PET-OMat-S (machine-learned potential) gives Y2Si3Ge3 (C2/m) a shear modulus (Hill average) of 45.16 GPa, a Young's modulus (Hill average) of 113.6 GPa, a Poisson's ratio (Hill average) of 0.258, a longitudinal speed of sound in a polycrystal of 5.272 km/s, a transverse speed of sound in a polycrystal of 3.013 km/s and an elastic Debye temperature of 367.0 K.

WC predicts that cubic Sc₂IrCo (Fm-3m, cubic) has a density of states within about 0.4 eV of the Fermi level of 0.414 states/eV per atom, a spin polarisation near the Fermi level of 14.45 % and a largest spin moment on one atom of 0.575 μB.

HSE06 predicts that triclinic BaSrCu₂O₃ (P-1, triclinic) has a mean distance from Sr to its 3 nearest neighbours of 2.422 Å.

r2SCAN gives orthorhombic ScTiIr(100) (Pnma, orthorhombic) (d_slab = 9.7 Å) a work function of 2.96 eV.

HSE06 gives the (10-11) surface of Ta6Ru7 (R-3m) (4.4 Å film) a density of states within about 0.2 eV of the Fermi level of 0.797 states/eV per atom.

r2SCAN+rVV10 gives a neutral Ni vacancy in YNiB4 (I4/mmm) (24-atom cell) a density of states within about 0.4 eV of the Fermi level of 0.258 states/eV per atom.

r2SCAN+SOC gives indium on the niobium site in hexagonal Nb₃Te₄ (P6₃/m, hexagonal) (1-in-18 replacement) (remark: doubtful: it includes the strain energy of another functional's geometry) a substitution energy of 1.93 eV.

PET-MAD-S 1.6 (machine-learned potential) predicts that tetragonal Ba₅Sr₄ (I4/mmm, tetragonal) has an elastic constant C44 of 10.69 GPa and a Poisson's ratio (Hill average) of 0.264.

r2SCAN predicts that tetragonal Au₂PdSn(100) (I-4m2, tetragonal) (d_slab = 8.2 Å) has a mean distance to the nearest neighbour of 2.819 Å, a distance between the film's outermost nuclei of 6.418 Å and a shortest distance between two atoms of 2.739 Å.

r2SCAN predicts that trigonal Mg₃ZnAl₃Ge₂ (P31m, trigonal) has a lattice constant a of 6.726 Å and a lattice constant c of 4.101 Å.

PBEsol predicts that the neutral oxygen vacancy (next to 1 Cu and 1 Ru) in trigonal Ba₃RuCu₂O₉ (P-3m1, trigonal) (30-atom cell, μi = μi(pure element)) (remark: doubtful) has a defect formation energy of 1.36 eV.

r2SCAN predicts that calcium on the titanium site in tetragonal Ti₂Ag (I4/mmm, tetragonal) (1-in-18 replacement) has a lattice constant a of 2.964 Å, a lattice constant c of 11.98 Å, a mean distance from the doped site to its 12 nearest neighbours of 2.984 Å and a change in volume per atom of 2.710 %.

HSE06 gives gallium on the cadmium site in rhombohedral CdZn₃Te₄ (R3m, rhombohedral) (1-in-4 replacement) (remark: doubtful: it includes the strain energy of another functional's geometry) a substitution energy of 1.24 eV.

PBEsol predicts that the (110) surface of CsIO3 (Pmn21) (15.0 Å film) has a calculated smallest direct gap of 2.927 eV. As measured, bulk CsIO3 (R3m) has a band gap of 4.2 eV (powder).

r2SCAN gives tetragonal Y₄AgIn(110) (P4/mmm, tetragonal) (d_slab = 10.0 Å) a density of states within about 0.2 eV of the Fermi level of 1.224 states/eV per atom.

r2SCAN predicts that ScRuIn (P-62m) has a lattice constant a of 7.596 Å, a lattice constant c of 3.359 Å, a density of 7.742 g/cm³, a mean distance to the nearest neighbour of 2.782 Å and a shortest distance between two atoms of 2.714 Å.

r2SCAN gives monoclinic BaAu₄As₂(100) (C2/m, monoclinic) (d_slab = 8.0 Å) a density of states within about 0.2 eV of the Fermi level of 0.191 states/eV per atom.

PBEsol predicts that hexagonal Hf₃Pd₃BiSb₂ (P-62m, hexagonal) has a density of states within about 0.4 eV of the Fermi level of 0.600 states/eV per atom.

OFR2 gives neutral interstitial oxygen in monoclinic Tl₄ZrTe₄ (C2/m, monoclinic) (27-atom cell, μi = μi(pure element)) (remark: doubtful: it includes the strain energy of another functional's geometry) a defect formation energy of -2.09 eV.

HSE06 gives neutral antisite rhodium on the antimony sublattice (site 2 of 3) in tetragonal Sr₂Rh₃AgSb₄ (P-4m2, tetragonal) (30-atom simulation cell) a density of states within about 0.4 eV of the Fermi level of 0.469 states/eV per atom.

HSE06 predicts that the (11-20) surface of Mg2Pb2SnS5 (R3m) (5.9 Å film) has an electron affinity of 3.63 eV.

PBEsol gives antimony on the selenium site (next to 3 Ta) in a sheet of TaMoSe₄ (1-in-24 replacement) a substitution energy of 2.15 eV.

PET-OMat-S (machine-learned potential) gives FeP4 (C2221) a volume of 14.2 Å³/atom. When FeP4 (C2221) is measured, the volume is 14.13 Å³/atom (diffraction).

r2SCAN predicts that tetragonal Sr₂AgGa(110) (P4/mmm, tetragonal) (d_slab = 13.5 Å) has a work function of 2.74 eV.